{"formula": "GeCl3", "sg": "R-3", "xc": "CHGNet 0.3.0+D3(BJ) (machine-learned potential)", "volume [Å³/atom]": 28.8}
{"formula": "Ga3Zn3Cd2", "sg": "R32", "case": "(0001) biaxial strain, ε = +2%", "xc": "r2SCAN+D3(BJ)", "volume [Å³/atom]": 17.5}
{"formula": "TiMo5Ge2", "sg": "P-4m2", "case": "at 12 GPa", "xc": "r²SCAN", "volume [Å³/atom]": 14.4}
{"formula": "V2Hf3O10", "sg": "R-3m", "xc": "r²SCAN", "volume [Å³/atom]": 9.9}
{"formula": "VPd6In", "sg": "P4/mmm", "xc": "r2SCAN+D3(BJ)", "volume [Å³/atom]": 15.0}
{"formula": "Ti2GaC MAX phase", "sg": "P63/mmc", "case": "-2.4% uniaxial strain along [0001]", "xc": "MS-PBEl", "volume [Å³/atom]": 13.5}
{"formula": "TiMo3", "sg": "R-3m", "case": "-1.5% biaxial strain in the (11-20) plane", "xc": "PBEsol", "volume [Å³/atom]": 15.0}
{"formula": "Ga5N2P2Sb", "sg": "R3m", "xc": "SevenNet-0 (machine-learned potential)", "volume [Å³/atom]": 18.9}
{"formula": "InSeBr", "sg": "P3m1", "xc": "PET-OMat-S+D3(BJ) (machine-learned potential)", "volume [Å³/atom]": 28.0}
{"formula": "Zn5Hg2S7", "sg": "I-4m2", "xc": "r²SCAN", "volume [Å³/atom]": 21.2}
{"formula": "InAl2NAs2", "sg": "P3m1", "xc": "PBEsol", "volume [Å³/atom]": 19.9}
{"formula": "stannite ZnCu2SiTe4", "sg": "I-42m", "case": "(001) biaxial strain, ε = +1.6%", "xc": "optB88-vdW", "volume [Å³/atom]": 28.5}
{"formula": "SnGaBa2P", "sg": "P2_1/m", "xc": "PBEsol", "volume [Å³/atom]": 33.4}
{"formula": "AlB4N5", "sg": "I-4", "case": "+3% strain applied along the [001] axis", "xc": "PBEsol", "volume [Å³/atom]": 6.8}
{"formula": "C12H4Cl4Se2S4", "sg": "P-1", "xc": "rVV10", "volume [Å³/atom]": 15.8}
{"formula": "BaCa2Zn2CdSn", "sg": "R3m", "xc": "PET-OMAD-S (machine-learned potential)", "volume [Å³/atom]": 28.0}
{"formula": "WCd2MgN4", "sg": "I-42m", "xc": "r²SCAN", "volume [Å³/atom]": 14.5}
{"formula": "ordered W0.5Mo0.5Ge0.5Si1.5", "sg": "P4mm", "case": "(001) biaxial strain, ε = +2.25%", "xc": "PBEsol", "volume [Å³/atom]": 14.3}
{"formula": "C2H5N11O2", "sg": "P-1", "case": "pressurized to 4.5 GPa", "xc": "r2SCAN+D3(BJ)-ATM", "volume [Å³/atom]": 8.7, "lab value": "C2H5N11O2 (P-1) at ambient pressure: volume 10.44 Å³/atom (153 K, diffraction)"}
{"formula": "TaInO4", "sg": "Pnc2", "xc": "HSE06", "volume [Å³/atom]": 12.1, "lab value": "TaInO4 (P2/c): volume 11.98 Å³/atom (diffraction)"}
{"formula": "KHCl2", "sg": "R-3m", "xc": "AM05", "volume [Å³/atom]": 31.9}
{"formula": "ZnNbVO6", "sg": "Cm", "case": "+2% uniaxial strain along [100]", "xc": "PBEsol", "volume [Å³/atom]": 11.6}
{"formula": "PtRh5", "sg": "P-62m", "xc": "r²SCAN", "volume [Å³/atom]": 14.0}
{"formula": "PbTlGeO3F", "sg": "P-6m2", "xc": "HSE06", "volume [Å³/atom]": 20.3}
{"formula": "Ag6InGe", "sg": "Fmmm", "xc": "SevenNet-0 (machine-learned potential)", "volume [Å³/atom]": 18.8}
{"formula": "Hf6P3Se4S2", "sg": "C2/m", "xc": "rev-vdW-DF2", "volume [Å³/atom]": 21.3}
{"formula": "Be2Hf", "sg": "P6/mmm", "case": "+1.5% uniaxial strain along [11-20]", "xc": "MS0", "volume [Å³/atom]": 13.0}
{"formula": "Pd3Au2Al", "sg": "Cmmm", "case": "-1% biaxial strain in the (001) plane", "xc": "PET-OMat-S (machine-learned potential)", "volume [Å³/atom]": 15.9}
{"formula": "Au3In2", "sg": "Fddd", "xc": "PBEsol", "remark": "doubtful: it relaxed to a cell whose proportions differ from the given one's by over 8%", "volume [Å³/atom]": 20.4}
{"formula": "Cu3PtRh3", "sg": "R3m", "xc": "PBEsol", "volume [Å³/atom]": 13.0}
{"formula": "Li6PO5Br", "sg": "F-43m", "case": "+0.5% biaxial strain in the (001) plane", "xc": "SevenNet-0 (machine-learned potential)", "volume [Å³/atom]": 11.5}
{"formula": "PbCu4SiS4Se2", "sg": "Cm", "xc": "r²SCAN", "volume [Å³/atom]": 20.3}